tantalum pentoxide (Pmmn), +1.5% biaxial strain in the (001) plane by DFT (PBEsol) -> calculated smallest valence-to-conduction band gap at the same k-point 2.733 eV [measured: unstrained Ta2O5 (Amm2): band gap 4.0 eV (powder, diffuse reflectance)]
CoNiCu (Imm2), +3% biaxial strain in the (100) plane by DFT (PBE) -> electronic DOS in a window of about ±0.2 eV centered on the Fermi energy 1.158 states/eV per atom, Fermi velocity averaged over the Fermi surface 2.396 10⁵ m/s, spin polarisation near the Fermi level -72.97 %, highest spin moment of any atom 1.723 μB
CdZn5O6 (Cm) by HSE06@PBE -> calculated band gap 2.05 eV
ordered Ta0.6Nb0.4N (Amm2), +0.5% biaxial strain in the (001) plane by DFT (PBEsol) -> electronic DOS in a window of about ±0.2 eV centered on the Fermi energy 0.062 states/eV per atom, E(ε) − E(0) 1.305 meV per atom, ⟨σ_∥⟩ (tension positive) 3.884 GPa
ordered Hf0.75Zr0.25O2 (I-42m) by HSE06@PBE -> calculated band gap 6.41 eV
hexagonal Sb2Ge2Te5 (P-3m1) by rev-vdW-DF2 -> cell volume per atom 30.1 Å³ per atom
PtPdSn8 (C222) by PET-OMat-S (machine-learned potential) -> modulus of rigidity (Hill average) 20.87 GPa, VRH Young's modulus 54.97 GPa
BiSbSeTe2 (Imm2), +2.25% uniaxial strain along [100] by PET-OMAD-S (machine-learned potential) -> cell volume per atom 29.9 Å³ per atom
YScInN3 (I4mm), +2% biaxial strain in the (100) plane by HSE03 -> calculated band gap 1.45 eV
NbSnS4 (P-6m2) by optB88-vdW -> electronic DOS in a window of about ±0.2 eV centered on the Fermi energy 0.672 states/eV per atom
indium monosulfide, free-standing 2D crystal by PBE0@PBE -> VBM depth below vacuum 6.52 eV
Na5EuNbAs4 (Cc) by PBE+U -> total magnetic moment per atom 0.00 Bohr magnetons per atom
B1 silicon carbide by DFT (PBEsol) -> electronic DOS in a window of about ±0.2 eV centered on the Fermi energy 0.120 states/eV per atom
rock-salt RbCl (Fm-3m) by HSE06+D4 -> calculated band gap 6.12 eV [measured: band gap 8.3 eV]
tetragonal CsAuCl3 perovskite (I4/mmm) by r2SCAN meta-GGA -> cell volume per atom 30.6 Å³ per atom [measured: volume 30.49 Å³/atom (diffraction)]
MnCoNi6 (P4/mmm) by SevenNet-l3i5 (machine-learned potential) -> E_f -0.03 eV/atom
CdI2-type magnesium iodide by PBEsol+D3 -> calculated smallest valence-to-conduction band gap at the same k-point 3.802 eV
ordered Sn0.25Ge0.75 (P-4m2), +2% biaxial strain in the (100) plane, other dimensions held by GFN1-xTB (tight binding) -> lowest zone-center optical phonon frequency (negative if imaginary) 57.47 cm^-1
Hf2Ti2VSi3 (Pm), +1.5% biaxial strain in the (010) plane by DFT (PBEsol) -> electronic DOS in a window of about ±0.2 eV centered on the Fermi energy 0.680 states/eV per atom, spin polarisation near the Fermi level 1.69 %, highest spin moment of any atom 0.588 μB
SnSe2, sheet by RPBE -> E_vac − E_CBM 5.18 eV
Sr2TiPbO6 (Amm2) by DFT (PBE) -> cell volume per atom 14.5 Å³ per atom
Hf3Al3C5 (P63/mmc) by DFT (PBE) -> electronic DOS in a window of about ±0.4 eV centered on the Fermi energy 0.081 states/eV per atom
CoNi3Si8 (Cmmm), +1.6% uniaxial strain along [010], other dimensions held by r2SCAN meta-GGA -> electronic DOS in a window of about ±0.4 eV centered on the Fermi energy 0.166 states/eV per atom, E(ε) − E(0) 2.538 meV per atom, stress along the uniaxial loading direction (positive for tension) 3.882 GPa
Li6BSi2 (P-62m), on the lattice of Ti6BSi2 by rSCAN -> electronic DOS in a window of about ±0.2 eV centered on the Fermi energy 0.440 states/eV per atom
In2GaSbAs2 (P3m1) by r2SCAN meta-GGA -> modulus of rigidity (Hill average) 28.99 GPa, VRH Young's modulus 73.92 GPa, elastic constant C11 96.70 GPa, elastic constant C12 36.09 GPa, elastic constant C13 29.26 GPa, elastic constant C33 109.8 GPa
α-zirconium (P63/mmc), -1.5% biaxial strain in the (10-10) plane by EAM (force field) -> cell volume per atom 23.1 Å³ per atom [measured: unstrained Zr (P63/mmc): volume 23.28 Å³/atom (diffraction)]
Hf3ZrTi2N6 (C2/m) by LAK (remark: doubtful: it includes the strain energy of another functional's geometry) -> E_f -1.80 eV/atom
zinc-blende ZnS, +0.75% uniaxial strain along [111] by GW (G₀W₀@PBE) -> calculated band gap 3.30 eV [measured: unstrained ZnS (zincblende, F-43m): band gap 3.54 eV (300 K, direct)]
MgIr2Al (Fm-3m) by r2SCAN meta-GGA -> electronic DOS in a window of about ±0.2 eV centered on the Fermi energy 0.242 states/eV per atom, Fermi velocity averaged over the Fermi surface 10.74 10⁵ m/s
ScBN2 (P-6m2) by rev-vdW-DF2 -> lowest zone-center optical phonon frequency (negative if imaginary) -449.6 cm^-1
PbGa (R-3m) by optB86b-vdW -> electronic DOS in a window of about ±0.2 eV centered on the Fermi energy 0.455 states/eV per atom, Fermi velocity averaged over the Fermi surface 12.15 10⁵ m/s
ordered Hg0.5Zn0.5Te (P-4m2), +3% biaxial strain in the (110) plane by PET-OMat-S (machine-learned potential) (remark: without LO-TO splitting) -> maximum zone-center phonon frequency (no LO-TO splitting) 154 cm^-1